Bi2 F4 O1 [C2/c] | HSE | computed E_gap: 5.69 eV
Ba1 Ir1 O3 [P63/mmc] | r²SCAN | volume per atom: 14.6 A^3/atom [experimental value: Ba1 Ir1 O3 (Pm-3m): volume 13.79 Å³/atom (diffraction)]
C5H7BrO2 [P212121] | r2SCAN+rVV10 | average Bader volume of C: 7.5 Å^3 | average Bader volume of H: 6.1 Å^3 | average Bader volume of O: 15.6 Å^3 | average Bader volume of Br: 33.3 Å^3
YZr4Co5 [P4/mmm] | r²SCAN | yttrium 4d density of states at the Fermi energy per eV per yttrium atom: 0.43 | zirconium 4d density of states at the Fermi energy per eV per zirconium atom: 0.53 | cobalt 3d density of states at the Fermi energy per eV per cobalt atom: 0.17
YFeGe2O7 [C2/m] | HSE | computed E_gap: 4.17 eV
Hf2 Ti1 Zn1 [P4/mmm] | r²SCAN | R(450 nm): 50 % | R(550 nm): 48 % | R(633 nm): 48 % | R(650 nm): 48 %
Al1 In5 Y6 [Cmmm] | r²SCAN | R(450 nm): 63 % | R(550 nm): 60 % | R(633 nm): 61 % | R(650 nm): 61 %
Bi1 La1 Se4 Tl2 [P2/m] | r2SCAN+rVV10 | number of electrons in occupied 6s states per Bi atom: 2.0 | centroid of the occupied Bi 6s PDOS (E_VBM = 0): -10.59 eV | number of electrons in occupied 6p states per Bi atom: 2.2 | number of electrons in occupied 4p states per Se atom: 4.6 | centroid of the occupied Se 4p PDOS (E_VBM = 0): -2.27 eV
Ba3 Ca1 Pt1 [Pm-3m] | r²SCAN | imaginary dielectric function ε_2 (interband only) at 0.5 eV: 28 | imaginary dielectric function ε_2 (interband only) at 0.75 eV: 30 | imaginary dielectric function ε_2 (interband only) at 1 eV: 24 | imaginary dielectric function ε_2 (interband only) at 1.25 eV: 27 | imaginary dielectric function ε_2 (interband only) at 1.5 eV: 13 | imaginary dielectric function ε_2 (interband only) at 2 eV: 6.0
Ca2 Mo1 O6 Ti1 [P-1] | r2SCAN+U | average Bader volume of Ca: 11.4 Å^3 | average Bader volume of Ti: 6.8 Å^3 | average Bader volume of Mo: 10.2 Å^3 | average Bader volume of O: 12.7 Å^3
Ca3 Ga2 Si1 [Pnma] | r²SCAN | ΔH_f: -0.50 eV/atom
Ru2 Ta1 Zn1 [P4/mmm] | r²SCAN | ρ × λ (worst axis): 18.6 ×10⁻¹⁶ Ω m²